Formula, Symmetry, Case, Functional, Result, experiment
barium magnesium fluoride (Ba₆Mg₇F₂₆), "Immm, No. 71", -, HSE06, theoretical E_gap 9.41 eV, -
magnesium gallium nitride (Mg₃Ga₃N₅), "R3̄m, No. 166", -, HSE06, ΔH_f -0.57 eV per atom, -
Li₂ScSiN₃, "C2/m, No. 12", without spin polarization, r2SCAN, theoretical E_gap 2.61 eV, -
HgInGaSnP₄, "I4̄, No. 82", -, r2SCAN+rVV10, ΔH_f -0.21 eV per atom, -
scandium nitride (Sc₂N), "I4/m, No. 87", -, r2SCAN, maximum local magnetic moment 0.31 Bohr magnetons; magnetic polarization J 0.00 T; magnitude of the spin polarisation P at the Fermi energy 0.00 %; energetic preference for ferromagnetism over the lowest-lying alternative ordering -29 meV per magnetic atom, -
CaNi4B, P6/mmm, "(10-11) surface, no spin", PBEsol, electron work function 3.73 eV, -
sodium aluminum tin arsenide (Na₂Al₂SnAs₄), "P4̄2₁m, No. 113", -, r2SCAN+rVV10, ΔH_f -0.45 eV per atom, -
magnesium cadmium zinc sulfide (MgCdZn₂S₄), "I4̄, No. 82", lithium-for-zinc substitution, "r2SCAN, against HSE06's band edges", acceptor transition level relative to the valence band maximum 0.50 eV; ionisation energy of the defect's deepest level with respect to the closer band edge 0.50 eV, -
Ta₄V₃B₄C₄, "Immm, No. 71", -, PBEsol, ΔH_f -0.79 eV per atom, -
Ti₂BN, "Pmma, No. 51", -, r2SCAN, mean atomic volume 10.2 A^3/atom, -
gold rhenium nitride (AuReN₂), "R3̄m, No. 166", (011̄2) slab, r2SCAN, electron work function 5.32 eV, -
LiIrIn₂ intermetallic, "Fm3̄m, No. 225", -, r2SCAN+rVV10, mean atomic volume 16.8 A^3/atom, volume 16.88 Å³/atom (diffraction)
Ba₃₁ScO₃₁N, "P4mm, No. 99", -, r2SCAN0, ΔH_f -2.70 eV per atom, -
lanthanum zirconium nitride (LaZr₂N₄), "Pnma, No. 62", -, r2SCAN, bulk modulus B_0 181 GPa, -
KNa2PO4, I-42m, -, "a learned potential, on slabs that it relaxed and DFT didn't", "average surface energy of the equilibrium crystal shape from slabs relaxed with a machine-learned potential rather than DFT 0.53 J/m²; relative area of the predominant {hkl} family on the equilibrium crystal shape (ECS), from MLIP-optimized slabs without DFT reoptimization 97 %; Wulff shape flatness (MLIP-relaxed slabs, no DFT relaxation) 1.1; elongation of the equilibrium crystal shape from slabs relaxed with a machine-learned potential rather than DFT 1; equilibrium morphology sphericity (slabs optimised by ML potential, not by DFT) 0.86", -
Ta2O5, C2/m, -, r2SCAN+rVV10, ΔH_f -3.10 eV per atom, Ta2O5 (phase not stated): formation enthalpy -2027 kJ/mol
rubidium gallium germanide (RbGaGe), "P4/nmm, No. 129", -, r2SCAN+rVV10, bulk modulus B_0 24 GPa, -
ScAu₂Ga intermetallic, "Cmcm, No. 63", -, r2SCAN, mean atomic volume 18.2 A^3/atom, -
Tl6Cd2Br3Cl7, Cm, -, r2SCAN+rVV10, D_calc 6.19 g/cm^3; atomisation energy per atom 2.86 eV per atom, -
calcium zinc titanium oxide (Ca₂ZnTiO₅), "Ima2, No. 46", -, HSE06, theoretical smallest direct gap 3.65 eV, -
PbDyCuSe3, Pnma, -, r2SCAN, bulk modulus B_0 52 GPa, -
BeSiB₂, "I4₁/amd, No. 141", (1 0 2) slab, r2SCAN, electron work function 4.27 eV, -
PbSeO₄, "C2/c, No. 15", (1 2 1̄) slab, r2SCAN+rVV10, surface energy γ 0.53 J/m², -
LiCuCdSiSe₂S₂, "Pc, No. 7", -, HSE06, theoretical E_gap 2.39 eV, -